HgCs2Cl4 in Pnma
functional: r2SCAN, Reuss's bound, as under hydrostatic pressure
bulk modulus B: 9 GPa

Al2Be3Si6O18 in P6/mcc
functional: PBEsol, at 300 K with vibrations, on the crystal relaxed again in that
V/N: 11.9 Å^3/atom
expt.: volume = 11.63 Å³/atom (diffraction)

hcp Ru in P63/mmc
functional: PBEsol
longitudinal sound velocity: 7.11 km/s
shear-wave speed: 4.14 km/s
θ_Debye: 577 K
expt.: longitudinal speed of sound = 6.534 km/s (298 K), transverse speed of sound = 3740 m/s (hcp), Debye temperature = 600 K (0 K)

Cu3KS2 in C2/m
functional: B3LYP
remark: it relaxed far from the starting structure
V/N: 20.7 Å^3/atom
expt.: volume = 18.23 Å³/atom (diffraction)

Mg2Si in Fm-3m
functional: BLYP
V/N: 22.0 Å^3/atom
expt.: volume = 21.22 Å³/atom (diffraction)

LiH in Fm-3m
functional: LDA
longitudinal sound velocity: 11.0 km/s
shear-wave speed: 7.46 km/s
θ_Debye: 1238 K
expt.: longitudinal speed of sound = 10.67 km/s (polycrystal, 298 K, 6Li isotope, ultrasound), transverse speed of sound = 7.18 km/s (polycrystal, 298 K, 6Li isotope, ultrasound), Debye temperature = 953 K (0 to 300 K, calorimetric, 7Li isotope, average over 0-300 K)

pyrite FeS2
functional: HSE06
Fe spin moment: 0.00 μ_B

YCsTe3O8 in R-3
functional: PBEsol
V/N: 17.1 Å^3/atom
expt.: volume = 17.48 Å³/atom (298 K, diffraction)

lillianite (Bi2Pb3S6)
functional: LDA
remark: from a calculation that gave no moduli
elastic constant C11: 106 GPa
elastic constant C12: 48.9 GPa
elastic constant C13: 38.9 GPa
elastic constant C33: 102 GPa
elastic constant C44: -0.8 GPa
elastic constant C66: 43.8 GPa

AuLaSb2 in P4/nmm
functional: optB86b-vdW
length of lattice vector a: 4.465 Å
unit cell dimension c: 10.409 Å
expt.: a = 4.434, c = 10.472 Å (tetragonal ZrCuSi2 type, powder XRD)

OsO4 in C2/c
functional: revPBE+D3
length of lattice vector a: 9.506 Å
cell length b: 4.553 Å
unit cell dimension c: 8.720 Å
β angle: 116.57 degrees

Ti3AlC2 in P63/mmc
functional: r2SCAN, harmonic
remark: the same as without the splitting, since it is a metal in r²SCAN
highest zone-center phonon frequency with LO-TO splitting: 672 1/cm

KEuGeS4 in P21
functional: revPBE+D3
magnetic moment: 0.87 μB/atom

Nb4Ba5O15 in P-3m1
functional: PBE0
theoretical direct band gap: 5.02 eV
expt.: smallest direct gap = 3.9 eV (powder, diffuse reflectance)

Ga2SrS4 in Fddd
functional: B3LYP
εs: 9.2
expt.: static permittivity = 14 (orthorhombic)

Fe2Ta in P63/mmc
functional: revPBE
enthalpy of formation: -0.20 eV atom⁻¹
expt.: formation enthalpy = -57.8 kJ/mol

Li2CdGeS4 in Pmn21
functional: PBE
length of lattice vector a: 7.839 Å
cell length b: 6.909 Å
unit cell dimension c: 6.459 Å
expt.: a = 7.737, b = 6.85, c = 6.369 Å (single crystal, 295 K, single-crystal X-ray diffraction, on the paper's own axes)

CsCl-type OsTi
functional: MS2
length of lattice vector a: 3.069 Å
expt.: a = 3.07 Å (diffraction)

antifluorite Na2S in Fm-3m
functional: PBEsol
length of lattice vector a: 6.508 Å
expt.: a = 6.526 Å (antifluorite)

Cr2CdSe4 spinel
functional: BLYP
enthalpy of formation: -0.59 eV atom⁻¹

chalcopyrite AlCuSe2
functional: HSE06+D3
V/N: 21.0 Å^3/atom
expt.: volume = 21.54 Å³/atom (diffraction)

Cr2Ba3O8 in R-3m, r2SCAN+U relaxed structure
functional: r2SCAN+U with independent particles and G0W0's gap
high-frequency dielectric constant: 4.29

gamma-Ge3N4, r2SCAN-optimized structure
functional: r2SCANh
theoretical direct band gap: 3.43 eV

cubic ZnS
functional: MACE-MPA-0 (a learned potential that was trained on PBE), at its own relaxed structure and not DFT's
V/N: 20.2 Å^3/atom
expt.: volume = 19.84 Å³/atom (diffraction)

SnMn3 in P63/mmc
functional: r2SCAN+rVV10
G (polycrystalline average): 43.0 GPa
orientation-averaged Young's modulus: 108 GPa
Poisson's ratio (polycrystalline average): 0.256

α-InCl
functional: PBE
theoretical band gap Eg: 2.27 eV

PtAs2 in Pa-3
functional: revPBE+D3
G (polycrystalline average): 93.7 GPa
orientation-averaged Young's modulus: 235 GPa
Poisson's ratio (polycrystalline average): 0.254
elastic constant C11: 333 GPa
elastic constant C12: 71.8 GPa
elastic constant C13: 71.8 GPa

tetragonal CsO2
functional: rev-vdW-DF2
enthalpy of formation: -1.00 eV atom⁻¹
expt.: formation enthalpy = -286.2 kJ/mol (single crystal, 298 K)

wittichenite Cu3BiS3
functional: r2SCAN, harmonic
remark: without LO-TO splitting
highest Γ-point phonon frequency: 346 1/cm
expt.: Cu3BiS3 (P212121): highest zone-centre phonon = 331 cm⁻¹ (film, Raman)

NbCuCs2Se4 in Fddd
functional: HSE06
theoretical band gap Eg: 2.61 eV

NaIn(TeO3)2 in Pbca, on the r2SCAN structure
functional: DD-RSH-CAM with spin-orbit coupling
theoretical direct band gap: 5.48 eV

hexagonal YAlO3 in P63/mmc
functional: vdW-DF2
length of lattice vector a: 3.518 Å
unit cell dimension c: 11.625 Å
expt.: a = 3.678, c = 10.52 Å (hexagonal)